* HgMn₃STe₃ (space group C2): PBEsol+U magnetic moment 0.00 Bohr magnetons per atom
* CsLiMnTe2 (space group I-4m2), +0.8% biaxial strain in the (001) plane: r²SCAN (remark: not the ground state) magnetic moment 1.00 Bohr magnetons per atom
* CoBi₂O₆ (space group P3̄1m): PBEsol+SOC magnetic moment 0.35 Bohr magnetons per atom
* Ni₂PtCo (space group P4/mmm): optB88-vdW magnetic moment 0.90 Bohr magnetons per atom
* TiFeCoSi (space group F4̄3m): MS-B86bl magnetic moment 0.25 Bohr magnetons per atom; vs experimental value: saturation moment per atom 0.3108 μB (magnetometry)
* Ni2CoIn3 (space group Cmmm), on the lattice of Ni2AuIn3: r2SCAN+rVV10 magnetic moment 0.38 Bohr magnetons per atom
* Mn₃Ir (space group Pm3̄m): rMS-RPBEl (remark: doubtful) magnetic moment 0.77 Bohr magnetons per atom
* TiAg (space group Pm-3m): r²SCAN magnetic moment 0.58 Bohr magnetons per atom
* Mn₃Si (space group Pm3̄n), lattice fixed to that of Mo₃Si: WC magnetic moment 1.34 Bohr magnetons per atom
* Fr₂CuF₅ (space group P4/mmm): PBEsol+SOC magnetic moment 0.11 Bohr magnetons per atom
* Ba₃RhO₆ (space group C2/m): r²SCAN (remark: not the ground state) magnetic moment 0.30 Bohr magnetons per atom
* MnFe₃Al₂ (space group Cmmm): optB86b-vdW+SOC magnetic moment 0.25 Bohr magnetons per atom